How well do first-principles methods describe C14H12CuN6O2S2 (P-1)?

Volume. Calculations give 11.11 Å³/atom with r2SCAN+rVV10. Experiment gives 11.76 Å³/atom (296 K, diffraction).